With LDA, we obtain for SnSi4Ge5 in Imm2, no. 44 a calculated band gap of 0.19 eV.
Calculations on α-quartz GeO2 (+3% biaxial strain in the (0001) plane) with GW (G0W0 from PBEsol) yield a calculated band gap of 5.91 eV. When unstrained GeO2 (hexagonal, quartz type, P3121) is measured, the band gap is 6.6 eV.
Calculations on HgMnSTe in P4/mmm (at 1.5 GPa) with PBE yield a calculated band gap of 0.00 eV.
Calculations on A15-type V3Ge (-0.75% uniaxial strain along [001]) with PBE yield a calculated band gap of 0.00 eV. Experimentally, unstrained V3Ge (A15, Pm-3n) has a band gap of 0 eV (a metal, no gap).
With HSE06@PBE, we obtain for Cd3ZnS2Se2 in Pm, no. 6 (+1.5% uniaxial strain along [010], other dimensions held) a calculated band gap of 1.44 eV.
With PBEsol, we obtain for B2 TiRu in Pm-3m, no. 221 (+1.6% biaxial strain in the (110) plane, other dimensions held) a calculated band gap of 0.00 eV. As measured, unstrained TiRu (B2, Pm-3m) has a band gap of 0 eV (a metal, no gap).
Calculations on B2NP in R3m, no. 160 (-0.75% biaxial strain in the (0001) plane) with HSE06@PBE yield a calculated band gap of 1.02 eV.
Calculations on SrBaHf2O6 in P4/mmm, no. 123 with PBE yield a calculated band gap of 3.66 eV.
With GW (G0W0 from PBE), we obtain for Hf2S3Se in P3m1, no. 156 (+3.38% shear strain between [0001] and [11-20]) a calculated band gap of 1.30 eV.
With HSE06@PBE, we obtain for GaAl2N3 in Cm (Cm order with 50% unlike pairs) a calculated band gap of 4.50 eV. In the lab, GaAl2N3 (alloy, P63mc) shows a band gap of 4.87 eV (film, optical transmittance and reflectance).
Calculations on CsLiClBr in R3m with HSE06@PBE yield a calculated band gap of 5.33 eV.
Calculations on MnAl2Te4 in I-42m (+1.8% shear strain between [001] and [100]) with HSEsol yield a calculated band gap of 1.87 eV.